{"compound": "AsTeI", "space_group": "P21/m, no. 11", "method": "r²SCAN+D4", "holes' least distance to the next band, among the states near their edge [eV]": 0.23, "hole mass in the lightest direction [mₑ]": 0.49, "hole mass in the heaviest direction [mₑ]": 2.32, "holes' distance to the next band at their edge [eV]": 0.58, "mean mass of the heavier carrier [mₑ]": 0.84}
{"compound": "WS2", "space_group": "P-6m2", "method": "r²SCAN+D4", "holes' least distance to the next band, among the states near their edge [eV]": 2.03, "hole mass in the lightest direction [mₑ]": 0.66, "hole mass in the heaviest direction [mₑ]": 1.08, "holes' distance to the next band at their edge [eV]": 2.18, "mean electron mass within the layers [mₑ]": 0.46, "measured": "WS2 (single-layer 2H, P63/mmc): hole mass = 0.45 m_e (monolayer, doped, 85 K, ARPES)"}
{"compound": "BiI2Cl", "space_group": "Immm, no. 71", "method": "r²SCAN+D4", "holes' least distance to the next band, among the states near their edge [eV]": 0.20, "hole mass in the lightest direction [mₑ]": 1.27, "hole mass in the heaviest direction [mₑ]": 1.58, "holes' distance to the next band at their edge [eV]": 0.73, "mean electron mass within the layers [mₑ]": 0.17}
{"compound": "3R-MoSeS", "space_group": "R3m", "method": "r²SCAN+D4", "holes' least distance to the next band, among the states near their edge [eV]": 1.81, "hole mass in the lightest direction [mₑ]": 0.77, "hole mass in the heaviest direction [mₑ]": 1.07, "holes' distance to the next band at their edge [eV]": 1.95, "mean electron mass within the layers [mₑ]": 0.70}
{"compound": "SiI2", "space_group": "R-3m, no. 166", "method": "r²SCAN+D4", "holes' least distance to the next band, among the states near their edge [eV]": 1.42, "hole mass in the lightest direction [mₑ]": 0.97, "hole mass in the heaviest direction [mₑ]": 1.32, "holes' distance to the next band at their edge [eV]": 1.62, "mean electron mass within the layers [mₑ]": 0.25}
{"compound": "Y2GeI2", "space_group": "R-3m, no. 166", "method": "r²SCAN+D4", "holes' least distance to the next band, among the states near their edge [eV]": 0.00, "hole mass in the lightest direction [mₑ]": 0.66, "hole mass in the heaviest direction [mₑ]": 13.39, "holes' distance to the next band at their edge [eV]": 0.00, "mean electron mass within the layers [mₑ]": 0.27}
{"compound": "HgBi4S2I2", "space_group": "C2/m, no. 12", "method": "r²SCAN+D4", "holes' least distance to the next band, among the states near their edge [eV]": 0.00, "hole mass in the lightest direction [mₑ]": 0.26, "hole mass in the heaviest direction [mₑ]": 11.85, "holes' distance to the next band at their edge [eV]": 0.01, "greatest mass of either carrier in any direction [mₑ]": 11.85}
{"compound": "FeCoTl2O6", "space_group": "R3, no. 146", "method": "r²SCAN+U", "holes' least distance to the next band, among the states near their edge [eV]": 0.02, "hole mass in the lightest direction [mₑ]": 2.33, "hole mass in the heaviest direction [mₑ]": 3.21, "holes' distance to the next band at their edge [eV]": 0.41}
{"compound": "NiCdO2", "space_group": "Fd-3m, no. 227", "method": "r²SCAN+U", "holes' least distance to the next band, among the states near their edge [eV]": 0.00, "hole mass in the lightest direction [mₑ]": 0.97, "hole mass in the heaviest direction [mₑ]": 0.97, "holes' distance to the next band at their edge [eV]": 0.00, "distance from the electrons' edge to the other spin's [eV]": 0.00, "distance from the holes' edge to the other spin's [eV]": 0.00}
{"compound": "alpha-GeTe", "space_group": "R3m, no. 160", "method": "r²SCAN+D4", "holes' least distance to the next band, among the states near their edge [eV]": 1.49, "hole mass in the lightest direction [mₑ]": 0.19, "hole mass in the heaviest direction [mₑ]": 0.26, "holes' distance to the next band at their edge [eV]": 1.65, "complexity factor of the electrons": 9.0, "measured": "hole mass = 0.3 m_e (2e+20 carriers per cm³, density-of-states)"}
{"compound": "SeS2", "space_group": "P-3m1", "method": "r²SCAN+D4", "holes' least distance to the next band, among the states near their edge [eV]": 0.83, "hole mass in the lightest direction [mₑ]": 0.54, "hole mass in the heaviest direction [mₑ]": 1.55, "holes' distance to the next band at their edge [eV]": 0.95, "mean hole mass within the layers [mₑ]": 0.54}
{"compound": "MnCsBr3", "space_group": "P63/mmc, no. 194", "method": "r²SCAN+U+rVV10", "holes' least distance to the next band, among the states near their edge [eV]": 0.00, "hole mass in the lightest direction [mₑ]": 2.45, "hole mass in the heaviest direction [mₑ]": 11.29, "holes' distance to the next band at their edge [eV]": 0.07}
{"compound": "MoONCl", "space_group": "P21/m, no. 11", "method": "r²SCAN+D4", "holes' least distance to the next band, among the states near their edge [eV]": 0.00, "hole mass in the lightest direction [mₑ]": 2.10, "hole mass in the heaviest direction [mₑ]": 39.73, "holes' distance to the next band at their edge [eV]": 0.08}
{"compound": "3R-GaSe", "method": "r²SCAN+D4", "holes' least distance to the next band, among the states near their edge [eV]": 1.20, "hole mass in the lightest direction [mₑ]": 0.16, "hole mass in the heaviest direction [mₑ]": 1.67, "holes' distance to the next band at their edge [eV]": 1.29, "distance from the electrons' edge to the other spin's [eV]": 0.00, "distance from the holes' edge to the other spin's [eV]": 0.00, "measured": "GaSe (phase not stated): hole mass = 0.5 m_e (density-of-states, approximate value, p-type, Hall constant)"}
{"compound": "AuI", "space_group": "P42/ncm, no. 138", "method": "r²SCAN+D4", "holes' least distance to the next band, among the states near their edge [eV]": 0.00, "hole mass in the lightest direction [mₑ]": 0.43, "hole mass in the heaviest direction [mₑ]": 3.98, "holes' distance to the next band at their edge [eV]": 0.00, "limited density-of-states mass of the electrons [mₑ]": 1.37}
{"compound": "FeCuLa2O6", "space_group": "I4/m, no. 87", "method": "r²SCAN+U", "holes' least distance to the next band, among the states near their edge [eV]": 0.02, "hole mass in the lightest direction [mₑ]": 0.28, "hole mass in the heaviest direction [mₑ]": 0.99, "holes' distance to the next band at their edge [eV]": 0.09}
{"compound": "Ge2SeCl2", "space_group": "P-3m1, no. 164", "method": "r²SCAN+D4", "holes' least distance to the next band, among the states near their edge [eV]": 1.25, "hole mass in the lightest direction [mₑ]": 0.62, "hole mass in the heaviest direction [mₑ]": 1.34, "holes' distance to the next band at their edge [eV]": 1.47, "mean electron mass within the layers [mₑ]": 0.23}
{"compound": "FeCoAc2O6", "space_group": "Fm-3m, no. 225", "method": "r²SCAN+U", "holes' least distance to the next band, among the states near their edge [eV]": 0.00, "hole mass in the lightest direction [mₑ]": 3.56, "hole mass in the heaviest direction [mₑ]": 3.56, "holes' distance to the next band at their edge [eV]": 0.00}
{"compound": "Ga5ZnSe6", "space_group": "P-3m1, no. 164", "method": "r²SCAN+D4", "holes' least distance to the next band, among the states near their edge [eV]": 0.12, "hole mass in the lightest direction [mₑ]": 0.32, "hole mass in the heaviest direction [mₑ]": 1.65, "holes' distance to the next band at their edge [eV]": 0.39, "distance from the electrons' edge to the other spin's [eV]": 0.00, "distance from the holes' edge to the other spin's [eV]": 0.00}
{"compound": "WHg2O4", "space_group": "C2/c, no. 15", "method": "r²SCAN+D4", "holes' least distance to the next band, among the states near their edge [eV]": 0.71, "hole mass in the lightest direction [mₑ]": 0.42, "hole mass in the heaviest direction [mₑ]": 1.18, "holes' distance to the next band at their edge [eV]": 0.93}
{"compound": "Ge2TeI2", "space_group": "P-3m1, no. 164", "method": "r²SCAN+D4", "holes' least distance to the next band, among the states near their edge [eV]": 1.01, "hole mass in the lightest direction [mₑ]": 0.33, "hole mass in the heaviest direction [mₑ]": 1.10, "holes' distance to the next band at their edge [eV]": 1.33, "mean hole mass within the layers [mₑ]": 0.33, "distance from the electrons' edge to the other spin's [eV]": 0.00}
{"compound": "LuI3", "space_group": "P63/mmc", "method": "r²SCAN+D4", "holes' least distance to the next band, among the states near their edge [eV]": 0.15, "hole mass in the lightest direction [mₑ]": 0.78, "hole mass in the heaviest direction [mₑ]": 8.34, "holes' distance to the next band at their edge [eV]": 0.72, "limited density-of-states mass of the electrons [mₑ]": 1.00}
{"compound": "MnNaIO6", "space_group": "P312, no. 149", "method": "r²SCAN+U", "holes' least distance to the next band, among the states near their edge [eV]": 0.02, "hole mass in the lightest direction [mₑ]": 5.52, "hole mass in the heaviest direction [mₑ]": 7.88, "holes' distance to the next band at their edge [eV]": 0.13}